Bi2Ag3K3 (P-6m2); PET-OMAD-S (machine-learned potential); E_f 0.05 eV per atom
CoFeSi (P-3m1); PET-OMat-S (machine-learned potential); lowest optical-branch frequency at the BZ center (negative for an imaginary mode) 183.0 cm^-1
α-Sn (Fd-3m); GFN1-xTB (tight binding); G_Hill 17.43 GPa; E_VRH 47.58 GPa; elastic constant C11 74.51 GPa; elastic constant C12 50.86 GPa; elastic constant C44 22.61 GPa; ν_VRH 0.365 [expt.: C11 69 GPa (gray tin, 300 K), C12 29 GPa (diamond), C44 32 GPa (inelastic neutron scattering data); Sn (beta (white tin), I41/amd): Poisson's ratio 0.33; Sn (tetragonal, I41/amd): shear modulus 20.4 GPa (polycrystal); Sn (β, I41/amd): Young's modulus 49.9 GPa (293 K)]
Pd2ThSi2 (I4/mmm), +2.4% (001) biaxial strain; DFT-r2SCAN; lattice constant a 4.320 angstrom; lattice parameter c 9.773 angstrom; crystallographic density D_x 9.123 g/cc; mean nearest-neighbor separation 2.599 angstrom; smallest first-neighbour distance of silicon 2.368 angstrom; longest Si bond length in the first coordination shell 2.500 angstrom
NiWSi4 (C2/m); MS2; V/N 14.1 Å3/atom
Th2S3-type Ti2O3, +1% (001) biaxial strain; SevenNet-0 (machine-learned potential); V/N 9.3 Å3/atom [expt.: unstrained Ti2O3 (R-3c): volume 10.53 Å³/atom (diffraction)]
Zn3PBi (Pmm2), +2.4% biaxial strain in the (001) plane; revTPSS; electronic density of states near the Fermi level (within about 0.2 eV) 0.225 states/eV per atom; ⟨σ_∥⟩ (tension positive) 1.098 GPa
Ti2SrBaO6 (Fm-3m), -1.2% (001) biaxial strain; DFT-PBEsol (remark: doubtful); harmonic average of the effective mass of holes over crystal directions 1.132 m₀
Ge2ZrHfO6 (Amm2), at the lattice parameters of Ge2ZrTiO6; DFT-r2SCAN; electron effective mass m* 0.53 m₀
rock-salt ZnO (Fm-3m); DFT-r2SCAN (remark: doubtful: it includes the strain energy of another functional's geometry); E_f -1.56 eV per atom [expt.: ZnO (hexagonal, P63mc): formation enthalpy -350.5 kJ/mol (298 K)]
BiSb3S6, ultrathin sheet, uniaxial strain of +0.5% in the sheet plane, transverse to the shortest primitive vector; DFT-PBE; computed electronic band gap 1.57 eV
Sr2Cl2BrI (R3m), +3.6% biaxial strain in the (0001) plane; DFT-PBEsol; electron effective mass m* 0.34 m₀
VTiC2 (R-3m); LAK; electronic density of states near the Fermi level (within about 0.2 eV) 0.418 states/eV per atom; ⟨v_F⟩ 4.254 10⁵ m/s
SrCaFe2O6 (P4/mmm), -1.5% biaxial strain in the (100) plane; DFT-PBE; total magnetic moment per atom 0.66 Bohr magnetons per atom
SiGe (P3m1); optB88-vdW; lowest optical-branch frequency at the BZ center (negative for an imaginary mode) 56.05 cm^-1
AlCo2O4 (Imma); PBE+U; total magnetic moment per atom 0.00 Bohr magnetons per atom
LiBO2 (P21/c), 6 GPa; PW91 (remark: doubtful); electron effective mass m* 1.68 m₀
GaCu2ScO4 (P-3m1); DFT-PBEsol (remark: doubtful); harmonic average of the effective mass of holes over crystal directions 1.044 m₀
thortveitite-type In2Ge2O7 (C2/m), +1% uniaxial strain along [010]; DFT-PBEsol; computed direct band gap 1.960 eV [expt.: unstrained In2Ge2O7 (C2/m): band gap 4.43 eV]
Hf2SSe3 (P3m1), -1% biaxial strain in the (0001) plane; PBE+D3(BJ); lowest optical-branch frequency at the BZ center (negative for an imaginary mode) 24.07 cm^-1
ZnMgO2 (Pmn21), +0.5% (001) biaxial strain; HSE06@PBE; computed electronic band gap 3.51 eV [expt.: Mg0.5Zn0.5O (alloy): band gap 4.5 eV (film, metastable solid solution)]
AlNbN2 (R-3m); MACE-MPA-0 (machine-learned potential); E_f -0.99 eV per atom
SnInAg6 (P4/mmm); MACE-MPA-0 (machine-learned potential); G_Hill 17.00 GPa; E_VRH 47.03 GPa; elastic constant C11 94.44 GPa; elastic constant C12 46.85 GPa; elastic constant C13 60.13 GPa; elastic constant C33 80.51 GPa
Sn2GeSi (P3m1), +2% strain applied along the [0001] axis; DFT-PBE; electronic density of states near the Fermi level (within about 0.2 eV) 0.265 states/eV per atom; stress along the uniaxial loading direction (positive for tension) 1.589 GPa